Calculated properties

Compound; Space group; Case; Theory; Result; lab value
Ti₃Cu; Pm3̄m; ε_biax = -0.5% in the (110) plane; SevenNet-0 (machine-learned potential); mean atomic volume 15.6 A^3/atom; unstrained Ti3Cu (P4/mmm): volume = 15.53 Å³/atom (diffraction)
In₅Al₃P₄Sb₄; R3m; -; HSEsol; theoretical smallest valence-to-conduction band gap at the same k-point 0.241 eV; -
Sn2Mg2SSe3; P3m1; -; DFT (r2SCAN); mean atomic volume 30.5 A^3/atom; -
Co₂PdPt₄; I4mm; cell parameters taken from Co₂PdNi₄; DFT-PBEsol; "average nearest-neighbor distance ⟨dNN⟩ 2.434 Å; mean Pt-site bond distance (CN = 12) 2.534 Å"; -
Sc₃UCo₆Ge₂; P3m1; ε_biax = +2% in the (0001) plane; PBEsol+SOC; mean atomic volume 14.0 A^3/atom; -
Y₆NiGe₂; P6̄2m; ε_biax = +2% in the (101̄0) plane, all other strains zero; PET-OMAD-S (machine-learned potential); "total energy per atom referenced to zero strain 7.985 meV atom⁻¹; average in-plane stress (tensile positive) 2.536 GPa"; -
CsInS₂; R3̄m; -; DFT-PBEsol; mean atomic volume 26.3 A^3/atom; -
TaVCo2; P21/m; at 4 GPa; DFT (r2SCAN); mean atomic volume 12.7 A^3/atom; -